{"formula": "HoTe2", "sg": "Pnnm", "xc": "HSE06 hybrid DFT", "remark": "4f levels left out", "theoretical smallest valence-to-conduction band separation at the same k-point [eV]": 1.59, "theoretical band gap with SOC [eV]": 0.62}
{"formula": "CaBr2", "sg": "Pa-3", "xc": "HSE06 hybrid DFT", "theoretical smallest valence-to-conduction band separation at the same k-point [eV]": 5.60}
{"formula": "ScNbN2", "sg": "P63/mmc", "xc": "HSEsol", "theoretical smallest valence-to-conduction band separation at the same k-point [eV]": 0.35, "theoretical band gap with SOC [eV]": 0.30, "density ρ [g cm⁻³]": 6.59, "decomposition energy ΔE_d (compound minus competing phases) [meV per atom]": -129}
{"formula": "Tl2Ga2Se3S", "sg": "C2/c", "xc": "r2SCAN meta-GGA", "theoretical smallest valence-to-conduction band separation at the same k-point [eV]": 1.88}
{"formula": "Ag2Cd3Br8", "sg": "R-3m", "xc": "HSE06 hybrid DFT", "theoretical smallest valence-to-conduction band separation at the same k-point [eV]": 3.06, "theoretical band gap with SOC [eV]": 2.97}
{"formula": "NdTa3O9", "sg": "P21/m", "xc": "HSE06 hybrid DFT", "remark": "4f levels left out", "theoretical smallest valence-to-conduction band separation at the same k-point [eV]": 4.99, "theoretical band gap with SOC [eV]": 4.74}
{"formula": "LuCu3O6", "sg": "C2/m", "xc": "r2SCAN meta-GGA", "theoretical smallest valence-to-conduction band separation at the same k-point [eV]": 0.65}
{"formula": "Na5WSbSe2S6", "sg": "Pm", "xc": "HSE06 hybrid DFT", "theoretical smallest valence-to-conduction band separation at the same k-point [eV]": 2.37}
{"formula": "Li3YN2", "sg": "P-3m1", "xc": "HSE06 hybrid DFT", "theoretical smallest valence-to-conduction band separation at the same k-point [eV]": 3.05, "theoretical band gap with SOC [eV]": 2.56}
{"formula": "TcB3O8", "sg": "P212121", "xc": "HSE06 hybrid DFT", "theoretical smallest valence-to-conduction band separation at the same k-point [eV]": 3.96}
{"formula": "BCN", "sg": "Cc", "xc": "HSE06 hybrid DFT", "theoretical smallest valence-to-conduction band separation at the same k-point [eV]": 1.86, "density ρ [g cm⁻³]": 1.89, "decomposition energy ΔE_d (compound minus competing phases) [meV per atom]": 90, "measured": "BCN (hexagonal): density = 2.221 g/cm³ (powder, X-ray density, sample 3 of 3, X-ray diffraction)"}
{"formula": "AgI", "sg": "I4/mmm", "xc": "HSE06+D3", "theoretical smallest valence-to-conduction band separation at the same k-point [eV]": 2.38, "theoretical band gap with SOC [eV]": 1.43, "density ρ [g cm⁻³]": 6.79, "decomposition energy ΔE_d (compound minus competing phases) [meV per atom]": 32, "measured": "AgI (P63mc): band gap = 2.8 eV; AgI (phase not stated): band gap = 2.8 eV (298 K), density = 5.67 g/cm³ (298 K)"}
{"formula": "FeGaBSe4", "sg": "I-4", "xc": "HSE06 hybrid DFT", "theoretical smallest valence-to-conduction band separation at the same k-point [eV]": 2.48, "theoretical band gap with SOC [eV]": 2.33}
{"formula": "TlZn2RhSe4", "sg": "R-3m", "xc": "r2SCAN meta-GGA", "theoretical smallest valence-to-conduction band separation at the same k-point [eV]": 1.50, "theoretical band gap with SOC [eV]": 0.86}
{"formula": "Cd5OS4", "sg": "I-4m2", "xc": "HSE06 hybrid DFT", "theoretical smallest valence-to-conduction band separation at the same k-point [eV]": 1.72, "theoretical band gap with SOC [eV]": 1.70, "density ρ [g cm⁻³]": 5.04, "decomposition energy ΔE_d (compound minus competing phases) [meV per atom]": 40}
{"formula": "Li2HgGeO4", "sg": "Pmn21", "xc": "HSE06 hybrid DFT", "theoretical smallest valence-to-conduction band separation at the same k-point [eV]": 3.31}
{"formula": "CaLa2Co2ThO8", "sg": "P4/mmm", "xc": "HSE06 hybrid DFT", "theoretical smallest valence-to-conduction band separation at the same k-point [eV]": 3.10, "density ρ [g cm⁻³]": 6.84, "decomposition energy ΔE_d (compound minus competing phases) [meV per atom]": 60}
{"formula": "Na11Sb3S16", "sg": "P1", "xc": "HSE06 hybrid DFT", "theoretical smallest valence-to-conduction band separation at the same k-point [eV]": 2.87}
{"formula": "LiMo3Re3Te8", "sg": "P1", "xc": "HSE06 hybrid DFT", "theoretical smallest valence-to-conduction band separation at the same k-point [eV]": 1.26}
{"formula": "KBiTiO4", "sg": "P21/c", "xc": "HSE06 hybrid DFT", "theoretical smallest valence-to-conduction band separation at the same k-point [eV]": 4.16}
{"formula": "MgGaAlSnN4", "sg": "I-4", "xc": "HSE06 hybrid DFT", "theoretical smallest valence-to-conduction band separation at the same k-point [eV]": 2.92}
{"formula": "La8Ga16O35Te", "sg": "Cm", "xc": "r2SCANh", "theoretical smallest valence-to-conduction band separation at the same k-point [eV]": 3.20, "theoretical band gap with SOC [eV]": 3.13, "density ρ [g cm⁻³]": 5.80, "decomposition energy ΔE_d (compound minus competing phases) [meV per atom]": 119}
{"formula": "SrCaTiGeO6", "sg": "I-4", "xc": "HSE06 hybrid DFT", "theoretical smallest valence-to-conduction band separation at the same k-point [eV]": 4.64, "theoretical band gap with SOC [eV]": 4.63, "density ρ [g cm⁻³]": 5.17, "decomposition energy ΔE_d (compound minus competing phases) [meV per atom]": 49}
{"formula": "Mg3Al2As4", "sg": "P-42m", "xc": "HSE06 hybrid DFT", "theoretical smallest valence-to-conduction band separation at the same k-point [eV]": 0.93}
{"formula": "Hg2Mo3I7Br", "sg": "P-1", "xc": "HSE06 hybrid DFT", "theoretical smallest valence-to-conduction band separation at the same k-point [eV]": 2.28}
{"formula": "In3W2Se7", "sg": "P-6", "xc": "HSE06 hybrid DFT", "theoretical smallest valence-to-conduction band separation at the same k-point [eV]": 1.76, "theoretical band gap with SOC [eV]": 1.43}
{"formula": "Ac3BiSe3", "sg": "R3c", "xc": "HSE06 hybrid DFT", "theoretical smallest valence-to-conduction band separation at the same k-point [eV]": 1.18, "theoretical band gap with SOC [eV]": 0.81}
{"formula": "Zr5N6F2", "sg": "R-3m", "xc": "r2SCAN+rVV10", "theoretical smallest valence-to-conduction band separation at the same k-point [eV]": 1.72}
{"formula": "Sr(NO3)2", "sg": "Pa-3", "xc": "HSE06 hybrid DFT", "theoretical smallest valence-to-conduction band separation at the same k-point [eV]": 5.88}
{"formula": "CrSnSbO6", "sg": "P42nm", "xc": "HSE06 hybrid DFT", "theoretical smallest valence-to-conduction band separation at the same k-point [eV]": 3.73}
{"formula": "Ge3As2P", "sg": "C2/m", "xc": "HSE06 hybrid DFT", "theoretical smallest valence-to-conduction band separation at the same k-point [eV]": 1.09, "theoretical band gap with SOC [eV]": 0.98}
{"formula": "V2SiTe4", "sg": "P-1", "xc": "HSE06 hybrid DFT", "theoretical smallest valence-to-conduction band separation at the same k-point [eV]": 1.37}